Formula & Space group & System & expt. & Method & Remark & top zone-centre optical mode [cm⁻¹] \\
\hline
Zr3Nb3SnSb & No. 146 & - & - & PET-OMat-S (machine-learned potential) & without LO-TO splitting & 218 \\
TiWAl6 & No. 123 & - & - & PET-OMAD-S (machine-learned potential) & without LO-TO splitting & 365 \\
ordered ZnS0.5Se0.5 & No. 156 & +1% uniaxial strain parallel to [11-20] & - & Stillinger-Weber (force field) & without LO-TO splitting & 444 \\
Nb2ZrRe & No. 10 & - & - & MACE-MPA-0 (machine-learned potential) & without LO-TO splitting & 217 \\
ordered W0.25Mo0.75O3 & No. 6 & under biaxial strain of +1.2% in the (001) plane & - & r²SCAN+rVV10 & without LO-TO splitting & 1060 \\
HfWO4 & No. 7 & - & - & PET-MAD-S 1.6 (machine-learned potential) & without LO-TO splitting & 688 \\
rock-salt gallium(III) phosphide & No. 225 & - & GaP (F-43m): highest zone-centre phonon 364.8 cm⁻¹ (far-infrared ellipsometry) & DFT-PBEsol & without LO-TO splitting & 165 \\
BaTi2HfO6 & No. 123 & - & - & MACE-MPA-0 (machine-learned potential) & without LO-TO splitting & 777 \\
ordered Sn0.125Ge0.875 & No. 156 & - & Sn0.125Ge0.875 (alloy, diamond cubic, biaxially strained, Fd-3m): highest zone-centre phonon 295 cm⁻¹ (film, 125 K, Raman spectroscopy) & MACE-MPA-0 (machine-learned potential) & without LO-TO splitting & 262 \\
CoPt & Pm-3m & - & - & DFT-PBEsol & without LO-TO splitting & 208 \\
InGaSe2 & P63mc & - & - & PET-OMAD-S+D3(BJ) (machine-learned potential) & without LO-TO splitting & 270 \\
Zn5SSe3Te & No. 44 & under biaxial strain of -1.6% in the (001) plane & - & DFT-PBE & without LO-TO splitting & 285 \\